Simulation summary

With PBEsol, we obtain for MoKCsBr$_{6}$ (F$\bar{4}$3m, #216) (remark: without LO-TO splitting) a top zone-centre optical mode of 237 1/cm.

With PET-OMat-S (machine-learned potential), we obtain for GaW$_{3}$C$_{2}$ (P6$_{3}$/mmc, #194) (remark: without LO-TO splitting) a top zone-centre optical mode of 649 1/cm.

Calculations on Cs$_{2}$PoBr$_{6}$ (Fm$\bar{3}$m, #225) with r²SCAN (remark: without LO-TO splitting) yield a top zone-centre optical mode of 174 1/cm.

Calculations on GaIn$_{3}$Te$_{2}$Se$_{2}$ (R3m, #160) with PET-OMat-S+D3(BJ) (machine-learned potential) (remark: without LO-TO splitting) yield a top zone-centre optical mode of 239 1/cm.

Calculations on Al$_{6}$Te$_{2}$Se$_{3}$S (P3m1, #156) with r2SCAN+D3(BJ) (remark: without LO-TO splitting) yield a top zone-centre optical mode of 461 1/cm.

Calculations on Al$_{2}$AgS$_{4}$ (P$\bar{4}$2m, #111) with PBEsol (remark: without LO-TO splitting) yield a top zone-centre optical mode of 453 1/cm.

Calculations on Bi$_{2}$PbO$_{4}$ (C2/m, #12) with PBEsol (remark: without LO-TO splitting) yield a top zone-centre optical mode of 472 1/cm.

With PBEsol, we obtain for W3Ru2 (R-3m) (remark: without LO-TO splitting) a top zone-centre optical mode of 238 1/cm.

Calculations on NiCd$_{6}$ (R$\bar{3}$, #148) with PBEsol (remark: without LO-TO splitting) yield a top zone-centre optical mode of 153 1/cm.

Calculations on Hg$_{5}$FeZr$_{6}$ (Immm, #71) with PET-OMat-S (machine-learned potential) (remark: without LO-TO splitting) yield a top zone-centre optical mode of 186 1/cm.

Calculations on Hf3Sc3Ru4Ir2 (P4/mmm) with SevenNet-l3i5 (machine-learned potential) (remark: without LO-TO splitting) yield a top zone-centre optical mode of 273 1/cm.

Calculations on Ag2Cu3In5 (P3m1) with PET-OMat-S (machine-learned potential) (remark: without LO-TO splitting) yield a top zone-centre optical mode of 224 1/cm.

Calculations on TlAu$_{4}$Ca$_{5}$ (P4/mmm, #123) with SevenNet-0 (machine-learned potential) (remark: without LO-TO splitting) yield a top zone-centre optical mode of 165 1/cm.

Calculations on BaSrHgGe (F-43m) with BEEF-vdW (remark: without LO-TO splitting) yield a top zone-centre optical mode of 99 1/cm.

Calculations on CO$_{2}$-III (Cmce, #64) ((010) in-plane biaxial strain of +0.75%) with rVV10 (remark: without LO-TO splitting) yield a top zone-centre optical mode of 2294 1/cm. Experimentally, CO2 (alpha-CO2 (cubic), Pa-3) has a highest zone-centre phonon of 2344 cm⁻¹ (film, 65 K, infrared transmission spectroscopy).

Calculations on Pb2In2O5 (Immm) with SevenNet-l3i5 (machine-learned potential) (remark: without LO-TO splitting) yield a top zone-centre optical mode of 798 1/cm.